Computed values

Sr2TiNbO6 in I4/m, No. 87 | DFT (r2SCAN) | unit cell dimension a: 5.611 Å | lattice parameter c: 7.975 Å | crystallographic density D_x: 5.449 g/cc | average distance from each atom to its closest neighbor: 2.125 Å | minimum distance from Sr to its nearest neighbors: 2.689 Å | d_max from Sr to its first coordination shell: 2.942 Å
Sr2HfZrO6 in I4/m, No. 87, (001) biaxial strain, ε = -1.5% | CHGNet 0.3.0 (machine-learned potential) | atomic volume: 13.8 A^3/atom
ordered Hf0.5Ti0.5Si in P2_1/m, No. 11 | BLYP | calculated bandgap energy: 0.00 eV
Zr4CAs4 in I4/mmm | DFT-PBE | atomic volume: 26.7 A^3/atom
CuAu-ordered AISe, (110) biaxial strain, ε = +1.5% | DFT-PBEsol | strain energy: 1.274 meV per atom | average in-plane stress (σ_xx + σ_yy)/2 (tensile > 0): 0.558 GPa
ordered Mg0.5Zn0.5O in P3m1, No. 156, P3m1 ordering, 12% unlike pairs | DFT (r2SCAN) (remark: doubtful: it includes the strain energy of another functional's geometry) | formation energy from the elements: -2.29 eV per atom
Pb3CrO4F in I4/mcm, No. 140 | PBE+U | unit cell dimension a: 6.877 Å | lattice parameter c: 12.09 Å
PtCu4 in R-3m, No. 166, (0001) biaxial strain, ε = +0.5% | DFT-PBEsol | calculated bandgap energy: 0.00 eV
ZrS2 (zirconium disulphide), ultrathin sheet | r2SCAN+rVV10 | conduction band minimum below the vacuum level: 5.25 eV
InNbO4 (indium orthoniobate) in Cmmm, No. 65, same cell size and shape as BiNbO4 | DFT-PBEsol (remark: doubtful) | calculated bandgap energy: 1.58 eV
MnO2 (manganese(IV) oxide) in I4_1/amd, No. 141 | DFT (LDA) (remark: not the ground state) | atomic volume: 9.9 A^3/atom; vs observed: MnO2 (P42/mnm): volume 9.24 Å³/atom (diffraction)
rhombohedral BaTiO3 in R3m | hybrid DFT (HSE06) | calculated bandgap energy: 3.97 eV; vs observed: BaTiO3 (tetragonal, P4mm): band gap 3.3 eV
orthorhombic BiNiO3 in Pnma | CHGNet 0.3.0 (machine-learned potential) | lowest optical phonon frequency at Γ (imaginary shown as negative): -91.55 1/cm
ErMn2AlAs in I4mm | SevenNet-0 (machine-learned potential) | Hill shear modulus: 27.89 GPa | VRH Young's modulus: 75.55 GPa | elastic constant C11: 105.3 GPa | elastic constant C12: 89.73 GPa | elastic constant C13: 61.53 GPa | elastic constant C33: 143.1 GPa
Tl3Ge in P6_3/mmc, No. 194, same cell size and shape as Tl3Pb | DFT (LDA) (remark: doubtful) | D(E) averaged from about 0.2 eV below to about 0.2 eV above E_F: 0.558 states/eV per atom
ordered Hf0.5Zr0.5Se2 in I-4m2, No. 119 | DFT-PBE (remark: doubtful) | elastic constant C44: 22.08 GPa | isotropic Poisson ratio (VRH): 0.211 | polycrystalline P-wave velocity: 3.684 km/s | isotropic aggregate V_S: 2.231 km/s | elastic-constant Debye temperature T_D: 245.6 K
W2MoSi6 in C222 | AM05 | bulk modulus B_0: 241 GPa
Eu2Pt5Pd2In16 in Cmmm | PBE+U | unit cell dimension a: 12.30 Å | b-axis length: 20.53 Å | lattice parameter c: 4.546 Å
GeBiSbS4, sheet, +4% uniaxial strain in its plane, at right angles to a shortest lattice vector, other dimensions held | DFT (LDA) (remark: doubtful) | electron work function: 6.37 eV
CaMgCo2Al8 in Cmmm, -1% biaxial strain in the (001) plane | DFT-PBE | atomic volume: 17.6 A^3/atom
SbSe3 in P4/mmm, No. 123 | DFT-PBEsol | bulk modulus B_0: 75 GPa
AgAu2Bi in F-43m | DFT-PBEsol | D(E) averaged from about 0.2 eV below to about 0.2 eV above E_F: 0.398 states/eV per atom | ⟨v_F⟩: 9.940 10⁵ m/s
NbSi3C2Ge2 in P3m1 | DFT-PBE | D(E) averaged from about 0.2 eV below to about 0.2 eV above E_F: 0.373 states/eV per atom
GeSb2SeTe3, ultrathin sheet, +0.5% in-plane biaxial strain | HSE06@PBE (remark: doubtful) | conduction band minimum below the vacuum level: 4.31 eV
TaIrSi in Pnma, No. 62 | DFT-PBEsol | D(E) averaged from about 0.4 eV below to about 0.4 eV above E_F: 0.316 states/eV per atom
TaRuCoAl in P4mm, No. 99 | PET-OMat-S (machine-learned potential) | atomic volume: 14.1 A^3/atom
L12 Fe3Ge | DFT (r2SCAN) | D(E) averaged from about 0.2 eV below to about 0.2 eV above E_F: 0.465 states/eV per atom | ⟨v_F⟩: 4.825 10⁵ m/s | DOS spin polarization near E_F: 4.38 % | maximum atom-resolved spin moment: 2.605 μ_B; vs observed: ordered moment 2.2 μB (for Fe, magnetization and Mossbauer spectroscopy)
SnZnSe2, ultrathin sheet, same cell size and shape as SnZnS2 | PBEsol+D3(BJ) | calculated lowest direct band-gap energy E_dir: 1.114 eV
Ru3Co6Ag5 in P3m1, No. 156 | DFT-PBEsol (remark: doubtful) | net spin moment: 0.61 Bohr magnetons per atom
Mg2ZrGeO6 in R3, No. 146 | hybrid DFT (HSE06) | calculated bandgap energy: 5.54 eV
MnS (manganous sulfide) in R-3m, No. 166, (0001) biaxial strain, ε = -1.2% | DFT-PBEsol | net spin moment: 0.00 Bohr magnetons per atom
LaPd2Ge2 in I4/mmm, No. 139, -3% uniaxial deformation along [001] | DFT (r2SCAN) | atomic volume: 19.3 A^3/atom